[r²SCAN] Ca2Zn2O2SeTe (P3m1): density = 4.659 g/cm³, mean distance to the nearest neighbour = 2.168 Å, lattice constant a = 3.955 Å, lattice constant c = 11.82 Å, mean distance from the Ca site to its 3 nearest neighbours = 2.342 Å
[r²SCAN] Ga3AlAs2P2 (Cmm2): density = 4.320 g/cm³, mean distance to the nearest neighbour = 2.395 Å, lattice constant a = 7.864 Å, lattice constant b = 7.867 Å, lattice constant c = 5.566 Å, mean distance from the As site to its 4 nearest neighbours = 2.436 Å
[r²SCAN] KBaSF (P4/nmm): density = 3.691 g/cm³, mean distance to the nearest neighbour = 2.863 Å, lattice constant a = 4.467 Å, lattice constant c = 10.26 Å, mean distance from the K site to its 8 nearest neighbours = 3.116 Å
[GGA-PBEsol] Sc3NiAl4 (Im-3m): density = 3.625 g/cm³, mean distance to the nearest neighbour = 2.820 Å, lattice constant a = 6.513 Å, mean distance from Sc to its 8 nearest neighbours = 2.820 Å, mean distance from Ni to its 8 nearest neighbours = 2.820 Å
[r²SCAN] CaScLiS3 (C2/m): density = 2.680 g/cm³, mean distance to the nearest neighbour = 2.563 Å, lattice constant a = 16.14 Å, lattice constant b = 3.745 Å, lattice constant c = 7.962 Å, β of the conventional cell = 104.2 °
[r²SCAN] MnCo2AgN (P4/mmm): density = 8.399 g/cm³, mean distance to the nearest neighbour = 2.088 Å, lattice constant a = 3.829 Å, lattice constant c = 3.974 Å, mean distance from the Ag site to its 12 nearest neighbours = 2.742 Å
[r²SCAN] Ta4Ti3 (P6/mmm): density = 11.64 g/cm³, mean distance to the nearest neighbour = 2.708 Å, lattice constant a = 5.247 Å, lattice constant c = 5.192 Å, mean distance from the Ti site to its 4 nearest neighbours = 2.623 Å
[r²SCAN] ScSbCo2O6 (R3) (remark: not the ground state): density = 5.722 g/cm³, mean distance to the nearest neighbour = 2.005 Å, lattice constant a = 5.225 Å, lattice constant c = 14.01 Å, mean distance from the Co site to its 6 nearest neighbours = 2.136 Å
[r²SCAN] MoRh2 (Immm): density = 11.72 g/cm³, mean distance to the nearest neighbour = 2.713 Å, lattice constant a = 2.713 Å, lattice constant b = 3.828 Å, lattice constant c = 8.231 Å, mean distance from the Mo site to its 12 nearest neighbours = 2.720 Å
[r²SCAN] NbTaC2 (R-3m): density = 11.06 g/cm³, mean distance to the nearest neighbour = 2.230 Å, lattice constant a = 3.161 Å, lattice constant c = 15.51 Å, mean distance from the Nb site to its 6 nearest neighbours = 2.250 Å
[r²SCAN] MgHg2Se2Te (Cmc21): density = 6.499 g/cm³, mean distance to the nearest neighbour = 2.657 Å, lattice constant a = 4.426 Å, lattice constant b = 22.78 Å, lattice constant c = 7.208 Å, mean distance from the Hg site to its 4 nearest neighbours = 2.755 Å
[r²SCAN] TaNbCr4 (I-4m2): density = 9.728 g/cm³, mean distance to the nearest neighbour = 2.579 Å, mean distance from Ta to its 16 nearest neighbours = 2.894 Å, mean distance from Nb to its 16 nearest neighbours = 2.894 Å
[r²SCAN] BaCuIn (P-6m2): density = 5.818 g/cm³, mean distance to the nearest neighbour = 3.016 Å, lattice constant a = 4.729 Å, lattice constant c = 4.652 Å, mean distance from the Cu site to its 3 nearest neighbours = 2.730 Å
[r²SCAN] Mn3Co4Ru2Bi3 (Imm2): density = 11.35 g/cm³, mean distance to the nearest neighbour = 2.664 Å, lattice constant a = 4.387 Å, lattice constant b = 13.19 Å, lattice constant c = 6.217 Å, mean distance from Ru to its 8 nearest neighbours = 2.708 Å
[r²SCAN] Ru7Rh2 (P-31m): density = 12.41 g/cm³, mean distance to the nearest neighbour = 2.644 Å, lattice constant a = 4.634 Å, lattice constant c = 6.571 Å, mean distance from the Ru site to its 12 nearest neighbours = 2.674 Å
[HSE] Mg4GeSe5 (I4/m): density = 4.489 g/cm³, lattice constant a = 8.702 Å, lattice constant c = 5.518 Å, mean distance from the Mg site to its 6 nearest neighbours = 2.747 Å
[GGA-PBEsol] LuMg5Pd3Zn3 (Imm2): density = 6.637 g/cm³, mean distance to the nearest neighbour = 2.753 Å, lattice constant a = 4.595 Å, lattice constant b = 13.70 Å, lattice constant c = 6.452 Å, mean distance from the Lu site to its 8 nearest neighbours = 2.859 Å
[r²SCAN] BaVPO6 (P312): density = 4.514 g/cm³, mean distance to the nearest neighbour = 1.836 Å, lattice constant a = 4.826 Å, lattice constant c = 5.748 Å, mean distance from the P site to its 6 nearest neighbours = 1.712 Å
[r2SCAN+D3(BJ)] Zn3Sb6Se2S (Cm): density = 5.483 g/cm³, mean distance to the nearest neighbour = 2.587 Å, lattice constant a = 6.980 Å, lattice constant b = 12.09 Å, lattice constant c = 8.345 Å, β of the conventional cell = 106.2 °
[r²SCAN] TiW3CN3 (Amm2): density = 13.46 g/cm³, mean distance to the nearest neighbour = 2.166 Å, lattice constant a = 2.804 Å, lattice constant b = 5.757 Å, lattice constant c = 9.989 Å, mean distance from the Ti site to its 6 nearest neighbours = 2.181 Å
[r²SCAN] LuInGa2N4 (P3m1): density = 7.348 g/cm³, mean distance to the nearest neighbour = 2.020 Å, lattice constant a = 3.391 Å, lattice constant c = 11.01 Å, mean distance from the Lu site to its 4 nearest neighbours = 2.149 Å
[r²SCAN] Au3CoNi2O6 (C2/m) (remark: not the ground state): density = 10.61 g/cm³, mean distance to the nearest neighbour = 1.953 Å, lattice constant a = 5.097 Å, lattice constant b = 8.796 Å, lattice constant c = 6.257 Å, β of the conventional cell = 105.6 °
[GGA-PBEsol] Er4Au3Li (P4/mmm) (remark: not the ground state): density = 11.35 g/cm³, mean distance to the nearest neighbour = 3.056 Å, lattice constant a = 3.579 Å, lattice constant c = 14.47 Å, mean distance from the Er site to its 14 nearest neighbours = 3.318 Å
[r²SCAN] Pb3SiO6 (R-3): density = 9.918 g/cm³, mean distance to the nearest neighbour = 2.008 Å, lattice constant a = 5.687 Å, lattice constant c = 13.37 Å, mean distance from the Si site to its 6 nearest neighbours = 1.819 Å
[r²SCAN] L21 ZrNi2In: density = 8.720 g/cm³, mean distance to the nearest neighbour = 2.714 Å, lattice constant a = 6.269 Å, mean distance from the Zr site to its 8 nearest neighbours = 2.714 Å [lab value: a = 6.288 Å]
[r²SCAN] K2Se (Fdd2): density = 2.429 g/cm³, mean distance to the nearest neighbour = 3.217 Å, lattice constant a = 9.691 Å, lattice constant b = 17.69 Å, lattice constant c = 5.012 Å, mean distance from the K site to its 8 nearest neighbours = 3.456 Å [lab value: K2Se (Fm-3m): density 2.29 g/cm³]
[r²SCAN] BaLaIr2Ge2 (P4mm): density = 9.214 g/cm³, mean distance to the nearest neighbour = 2.739 Å, lattice constant a = 4.226 Å, lattice constant c = 8.134 Å, mean distance from the Ir site to its 4 nearest neighbours = 2.519 Å
[r²SCAN] Hf2TiNbGe2 (P-4m2): density = 9.941 g/cm³, mean distance to the nearest neighbour = 2.733 Å, lattice constant a = 3.797 Å, lattice constant c = 7.449 Å, mean distance from the Hf site to its 5 nearest neighbours = 2.787 Å
[GGA-PBEsol] SrMg2In2 (I4/mmm): density = 4.388 g/cm³, mean distance to the nearest neighbour = 3.023 Å, lattice constant a = 4.691 Å, lattice constant c = 12.58 Å, mean distance from the Mg site to its 5 nearest neighbours = 2.898 Å
[r²SCAN] rutile MgF2 (P42/mnm), started as Pnnm: density = 3.215 g/cm³, mean distance to the nearest neighbour = 1.972 Å, lattice constant a = 4.605 Å, lattice constant c = 3.035 Å, shortest distance from Mg to another atom = 1.972 Å [lab value: density 3.177 g/cm³ (sellaite, X-ray), a = 4.62 Å (tP6)]
[HSE] SrO2 (Immm): density = 4.349 g/cm³, mean distance to the nearest neighbour = 1.832 Å, lattice constant a = 4.201 Å, lattice constant b = 4.444 Å, lattice constant c = 4.893 Å, shortest distance from Sr to another atom = 2.555 Å [lab value: SrO2 (tetragonal, I4/mmm): density 4.7 g/cm³]
[r²SCAN] LiBO2 (I-42d): density = 2.897 g/cm³, mean distance to the nearest neighbour = 1.599 Å, lattice constant a = 4.177 Å, lattice constant c = 6.536 Å, mean distance from Li to its 26 nearest neighbours = 2.714 Å [lab value: a = 4.196, c = 6.511 Å (X-ray diffraction); LiBO2 (phase not stated): density 2.18 g/cm³ (298 K, monoclinic)]